Compound; Space group; System; Method; Remark; Result; experiment
AlSeF; C2/m; -; PBEsol; doubtful: it includes the strain energy of another functional's geometry; enthalpy of formation -1.9 eV per atom; -
tetrataenite (FeNi); -; +2.4% strain along [001], no Poisson relaxation; r²SCAN-L; -; "DOS within ~0.2 eV of EF 0.611 states/eV per atom; average band velocity magnitude at EF 4.800 10⁵ m/s; spin polarisation of the electronic states near the Fermi level -50.88 %; max. atomic spin moment ms 2.742 μB; energy relative to the unstrained structure 4.759 meV atom⁻¹; uniaxial stress (tension positive) 6.579 GPa"; unstrained FeNi (alloy, Fm-3m): ordered moment = 2.6 μB (for Fe, neutron diffuse scattering)
LaSO; Cmce; -; PBEsol; -; longest O–neighbour distance in the first coordination sphere 2.401 Å; -
HfAlNbN3; P-3m1; P-3m1 ordered phase, 0% dissimilar pairs; RPA@r²SCAN; -; ΔE relative to the P3m1 configuration -4.564 meV atom⁻¹; -
FeCu2; P2_1/m; +4.5% shear, axes [100] and [010]; r2SCAN; not the ground state; magnetization M 0.0 μ_B/atom; -
ZrNi3Ge2Si2; Pm; -; mBEEF; -; DOS within ~0.2 eV of EF 0.369 states/eV per atom; -
V4Al23; P6_3/mmc; -; HSE06; doubtful: it includes the strain energy of another functional's geometry; enthalpy of formation -0.2 eV per atom; -
NpCo2Ge2; I4/mmm; -; HSE12s; -; calculated bandgap energy 0.0 eV; -
Ga6N3P2As; Pmm2; -; PBEsol+D3(BJ); doubtful: it includes the strain energy of another functional's geometry; enthalpy of formation -0.2 eV per atom; -
CrNi6P; P4/mmm; -; PBEsol; -; magnetization M 0.3 μ_B/atom; -
Mg2CdHgSe4; I-42m; -; mTASK; -; calculated direct band gap 2.596 eV; -
C4F6; R-3m; at a pressure of 4.5 GPa; HSE06+BSE; -; "binding energy of the first direct exciton 4.557 eV; spectral position of the lowest-energy bright exciton 6.147 eV; refractive index n at 589 nm with electron-hole interaction 1.554"; -